First-principles data

1. bcc Mo, +3% uniaxial deformation along [001]: AM05 volume 15.5 Å³ per atom; vs expt.: unstrained Mo (Im-3m): volume = 15.58 Å³/atom (diffraction)
2. orthorhombic intermetallic TaPt5 (Cmmm, no. 65): DFT-HSE06 volume 15.4 Å³ per atom